Benchmark for BiP3O9 (P21/c)

### Volume
| source | value | notes |
|---|---|---|
| DFT (r2SCAN) | 13.2 Å³/atom | calculated |
| expt. | 13.07 Å³/atom | diffraction |